Simulation summary

PBEsol run on Fe2Co3 in C2/m finished: shortest distance between two atoms = 2.449 Å
PBE+D3(BJ) run on NbWS4 in Pm finished: formation energy = -1.1 eV/atom
EAM (force field) run on Fe2CoNi in P4/mmm, (1 1 0)-oriented surface, d_slab = 8.1 Å (remark: doubtful: the cells may differ in a second way, such as a distortion that only some of them made, so their differences needn't come from the stated change) finished: surface energy = 1.7 J/m2
r2SCAN run on Pd3PtS4 in Fmmm finished: volume = 19 Å³/atom
PET-OMat-S (machine-learned potential) run on FeB-type YNi, (0 0 1)-oriented surface, d_slab = 11.0 Å finished: surface energy = 1.2 J/m2
r2SCAN run on Nb3BC in Pmc21 finished: formation energy = -0.5 eV/atom
PBEsol run on zinc-blende ZnS in F-43m, neutral H interstitial, 32-atom cell, from the pure elements finished: formation energy = 2.4 eV
PBEsol run on GaSe in P63/mmc, (11-20) surface, 9.6 Å film (remark: doubtful: it includes the strain energy of another functional's geometry) finished: surface energy = 0.5 J/m2
PET-OMat-S+D3(BJ) (machine-learned potential) run on W4S5Se3 in P3m1, neutral antisite Se on the W sublattice (SeW) (site 3 of 4), 36-atom simulation cell, with respect to the elemental phases finished: formation energy = 4.7 eV
SCAN run on B20 CoGe in P213, (001) surface, 9.1 Å film (remark: doubtful: it includes the strain energy of another functional's geometry) finished: surface energy = 1.5 J/m2
PBE run on CaMgRh4O8 in F-43m finished: density = 5.896 g/cm³, mean distance to the nearest neighbour = 2.066 Å, lattice constant a = 8.795 Å, mean distance from Mg to its 4 nearest neighbours = 2.078 Å, mean distance from Ca to its 4 nearest neighbours = 2.191 Å
PBE run on indium mononitride, (11-20)-oriented surface, d_slab = 9.0 Å finished: electron affinity = 4.9 eV [measured: InN (P63mc): electron affinity 5.8 eV (approximate value)]
SCAN run on rock salt yttrium(III) nitride in Fm-3m, (1 1 0)-oriented surface, d_slab = 6.9 Å finished: theoretical smallest direct gap = 1.210 eV [measured: bulk YN (Fm-3m): smallest direct gap 1.45 eV (powder, optical absorption edge)]
PET-OMat-S (machine-learned potential) run on Ge2C3 in R3m, nanosheet, 1 ML (remark: doubtful: it includes the strain energy of another functional's geometry) finished: formation energy = 0.8 eV/atom
WC run on GeIn2Te4, nanosheet finished: density of states within about 0.4 eV of the Fermi level = 0.289 states/eV per atom
PBE+D3(BJ) run on gamma-indium(II) selenide in R3m finished: lattice constant a = 4.038 Å, lattice constant c = 24.90 Å [measured: a = 4.001 Å (γ, single crystal)]
PBE run on lutetium(III) fluoride in P-3m1, (11-20)-oriented surface, d_slab = 5.8 Å finished: mean distance to the nearest neighbour = 2.164 Å, distance between the film's outermost nuclei = 5.062 Å, shortest distance between two atoms = 2.122 Å
TPSS run on scheelite lanthanum orthoniobate, (0 0 1)-oriented surface, d_slab = 5.9 Å finished: electron affinity = 2.5 eV
LDA run on NbWS2Se2 in Pm finished: density of states within about 0.4 eV of the Fermi level = 0.487 states/eV per atom
LDA run on In3GaP4 in P-43m finished: theoretical band gap = 0.6 eV [measured: In0.75Ga0.25P (P63mc): band gap 1.6 eV (nanostructure, 10 K, photoluminescence assigned to band-to-band emission)]
rev-vdW-DF2 run on InGa3S4 in P3m1, substitutional Te impurity at the S site (TeS) (site 2 of 4), 1 of 16 replaced finished: substitution energy = 1.0 eV
rVV10 run on BaGa5 in P6/mmm (remark: doubtful: it includes the strain energy of another functional's geometry) finished: formation energy = -0.3 eV/atom
r2SCAN run on Cd2SeTe in P3m1, (11-20)-oriented surface, d_slab = 8.9 Å finished: electron affinity = 3.9 eV
PBE+D3(BJ) run on CdZnCl4 in C2/m finished: formation energy = -1.2 eV/atom
PBEsol run on HfPtSi in Pnma, Ag substituting for Pt, 25% Ag finished: lattice constant a = 6.529 Å, lattice constant b = 3.894 Å, lattice constant c = 7.534 Å, mean distance from the doped site to its 12 nearest neighbours = 2.843 Å, change in volume per atom = 1.359 %
rev-vdW-DF2 run on alpha-beryllium dichloride, substitutional Te impurity at the Cl site (TeCl), 12.5% Te doping finished: theoretical widest gap near the Fermi level = 3.655 eV, theoretical gap between filled and empty levels = 0.634 eV
HSE06@PBE run on GaAl2P3, (010)-oriented slab, film thickness ~12 Å, {110}-oriented with respect to the parent cubic axes, As in place of the outermost P finished: ionization potential = 5.7 eV
PBE run on GaAlInN3 in P3m1, substitutional C impurity at the N site (CN) (next to 3 Ga and 3 In), 16.7% C doping (remark: doubtful) finished: net spin moment of the cell = 0.205 μB, largest spin moment on one atom = 0.056 μB
MACE-MPA-0 (machine-learned potential) run on ZrScAg5Hg in Amm2 finished: shear modulus (Hill average) = 29.62 GPa, Young's modulus (Hill average) = 78.92 GPa, highest zone-centre vibration of the computed cell = 157.7 cm⁻¹, energy of mixing from ZrScHg6 and ZrScAg6 in the P-6m2 structure = -10.46 meV/atom, Poisson's ratio (Hill average) = 0.332, longitudinal speed of sound in a polycrystal = 3.539 km/s
PBE+D3 run on rock-salt AgCl in Fm-3m, Br substituting for Cl, 1 in 16 finished: theoretical widest gap near the Fermi level = 1.077 eV, theoretical gap between filled and empty levels = 1.077 eV [measured: undoped AgCl (Fm-3m): band gap 3.25 eV]
LDA run on MoSeTe in Cm, neutral Te vacancy (site 4 of 4), 24-atom cell, from the pure elements (remark: doubtful: it includes the strain energy of another functional's geometry) finished: formation energy = 3.1 eV
PBE run on chalcopyrite CGSe, (1 1 0)-oriented surface, d_slab = 7.8 Å finished: ionization potential = 5.0 eV